DFT results

Task: estimate the r2SCAN result for LaAuCuPt (Cmc2<sub>1</sub>).
Answer: mean atomic volume 20.1 Å3/atom

Q: What does PET-OMAD-S (machine-learned potential) give for Pd<sub>5</sub>Au<sub>2</sub>Te (I4/mmm)?
A: The mean atomic volume is 16.0 Å3/atom.

Task: estimate the PBEsol result for Sr<sub>3</sub>CaGe<sub>2</sub>O<sub>8</sub> (Amm2) (remark: doubtful: it relaxed to a cell whose proportions differ from the given one's by over 8%).
Answer: mean atomic volume 12.6 Å3/atom

In the lab, InP (F-43m) shows a volume of 25.27 Å³/atom (diffraction).
Task: estimate the r2SCAN+D3(BJ)-ATM result for InP (P42/mnm).
Answer: mean atomic volume 26.8 Å3/atom

Q: What does MACE-MPA-0 (machine-learned potential) give for MnCu<sub>3</sub>Te<sub>4</sub> (P-43m)?
A: The mean atomic volume is 26.6 Å3/atom.

Q: What does MACE-MPA-0 (machine-learned potential) give for Sc<sub>8</sub>Se<sub>3</sub>S<sub>3</sub> (C2/m)?
A: The mean atomic volume is 20.7 Å3/atom.

Q: What does r2SCAN give for RbLiSnBr<sub>5</sub>Cl (P1)?
A: The mean atomic volume is 34.5 Å3/atom.

Task: estimate the PET-OMat-S (machine-learned potential) result for PdNi<sub>3</sub> (R-3m).
Answer: mean atomic volume 12.1 Å3/atom

Task: estimate the r2SCAN result for Cs<sub>3</sub>PSeS<sub>2</sub> (Cm).
Answer: mean atomic volume 35.8 Å3/atom

Task: estimate the vdW-DF-cx result for HfTiRh<sub>2</sub>Si<sub>2</sub> (Pmn2<sub>1</sub>).
Answer: mean atomic volume 14.9 Å3/atom

Q: What does PBEsol give for Ca2PBr (R-3m)?
A: The mean atomic volume is 26.2 Å3/atom.

Q: What does PBEsol give for MgCu<sub>2</sub>In (P6<sub>3</sub>/mmc)?
A: The mean atomic volume is 16.2 Å3/atom.

Task: estimate the PET-OMAD-S (machine-learned potential) result for Ba3Sr3Sn2Te8 (Pm).
Answer: mean atomic volume 37.6 Å3/atom

Task: estimate the PET-OMat-S (machine-learned potential) result for ZrTiC2 (R-3m).
Answer: mean atomic volume 11.6 Å3/atom

Q: What does EAM (force field) give for Pt<sub>8</sub>Au (Immm)?
A: The mean atomic volume is 15.3 Å3/atom.

Task: estimate the r2SCAN result for Ca<sub>4</sub>Se<sub>3</sub> (R-3m).
Answer: mean atomic volume 29.1 Å3/atom